Compound	Space group	Case	experiment	Method	Remark	Result
La2Sc	Immm	-	-	HSE06 hybrid DFT	-	calculated VBM–CBM gap 0.00 eV
Rb2S3Si	C2/m	Sr replacing Rb (5-fold site), site fraction 1/12	-	GGA-PBEsol	-	ΔE_sub 0.21 eV
AgPRb2S4	P-1	-	a = 6.6, b = 6.856, c = 10.943 Å (on the paper's own axes)	r2SCAN meta-GGA	-	cell length a 6.678 Å; b 6.930 Å; lattice parameter c 11.02 Å
ordered AgCl0.5Br0.5	I-42d	S replacing Cl, site fraction 1/8	-	HSE06 hybrid DFT	doubtful	net spin magnetisation per cell 1 μB; maximum atom-resolved spin moment 0.295 μB
MnRh5	P4/mmm	neutral Mn vacancy, 48-atom cell	-	GGA-PBEsol	-	density of electronic states g(E) within roughly 0.4 eV on either side of the Fermi level 1.206 states/eV per atom; spin polarisation in the vicinity of the Fermi level 1.82 %; net spin magnetisation per cell 2.602 μB; maximum atom-resolved spin moment 2.679 μB
Ni4Ti3	R-3	Ta replacing Ti, site fraction 1/12	-	GGA-PBEsol	-	ΔE_sub 0.49 eV
Sr2Ga3	Fdd2	Al substituting for Ga (10-fold site), 1 in 18	-	r2SCAN meta-GGA	-	density of electronic states g(E) within roughly 0.4 eV on either side of the Fermi level 0.479 states/eV per atom
Zr2Pt9Sn	P4/mmm	neutral Pt vacancy (site 2 of 4), 24-atom cell	-	r2SCAN+SOC	-	density of electronic states g(E) within roughly 0.4 eV on either side of the Fermi level 0.232 states/eV per atom
Ca4GeSe5	I4	neutral H in an interstitial position, 30-atom supercell	-	r2SCAN meta-GGA	doubtful	net spin magnetisation per cell 0.333 μB; maximum atom-resolved spin moment 0.033 μB
Al8Au	I4/mmm	(110)-oriented surface, slab thickness = 12.0 Å	-	GGA-PBEsol	-	surface energy σ 1.08 J/m2
AlCoMo3Nb3	R3	neutral N in an interstitial position, 32-atom cell, chemical potentials of the pure elements	-	HSE06 hybrid DFT	doubtful: it includes the strain energy of another functional's geometry	E_f -0.29 eV
Ge2MgNa4Se6	C2	Li replacing Na (site 4 of 4), site fraction 1/8	undoped Ge2MgNa4Se6 (C2): band gap 2.53 eV	HSE06 hybrid DFT	-	calculated widest band gap in the vicinity of the Fermi level 2.906 eV; calculated occupied-unoccupied gap 2.906 eV
BaSr2AlO	Pmmm	neutral O vacancy, 30-atom cell	-	r2SCAN+rVV10	-	density of electronic states g(E) within roughly 0.4 eV on either side of the Fermi level 0.725 states/eV per atom
CaCuF6	R-3	neutral Ca vacancy, 32-atom cell, from the pure elements	-	PET-OMat-S (machine-learned potential)	-	E_f 12.68 eV
CdHg4Se3Te2	Imm2	(100) surface, 8.9 Å film	-	GGA-PBEsol	-	CBM depth below vacuum 4.58 eV
LaSb2Ti	P4/nmm	-	-	r2SCAN meta-GGA	-	density of electronic states g(E) within roughly 0.4 eV on either side of the Fermi level 0.679 states/eV per atom
OPrSbZn	P4/nmm	-	-	TM	doubtful	maximum atom-resolved spin moment 1.916 μB
BPd6Y2	Fm-3m	-	-	HSE06 hybrid DFT	-	density of electronic states g(E) within roughly 0.4 eV on either side of the Fermi level 0.382 states/eV per atom
ordered Ta0.6Nb0.4	I4/mmm	Hf replacing Ta (next to 4 Nb and 4 Ta), site fraction 1/15	-	MS-PBEl	-	density of electronic states g(E) within roughly 0.4 eV on either side of the Fermi level 1.361 states/eV per atom
Sb2SeTe2	P-1	two-dimensional structure, 1 layer thick	-	HSE06+D3	-	cleaving energy 0.25 J/m2
SZn2Zr4	C2/m	(010)-oriented surface, slab thickness = 9.4 Å	-	GGA-PBEsol	-	density of electronic states g(E) within roughly 0.2 eV on either side of the Fermi level 1.064 states/eV per atom
Au4PtU	F-43m	-	-	GGA-PBEsol	-	magnetization M 0.35 μ_B/atom
Ge2LaPd	Cmcm	-	-	GGA-PBEsol	-	density of electronic states g(E) within roughly 0.2 eV on either side of the Fermi level 0.395 states/eV per atom; arithmetic mean of the Voigt and Reuss shear moduli 43.40 GPa; modulus of elasticity (Hill average) 113.9 GPa; polycrystalline Poisson's ratio ν (Hill average) 0.312; v_L (polycrystal) 4.492 km s⁻¹; S-wave velocity of the polycrystalline material 2.346 km s⁻¹
CdBr2	-	sheet	-	r2SCAN meta-GGA	-	CBM depth below vacuum 3.66 eV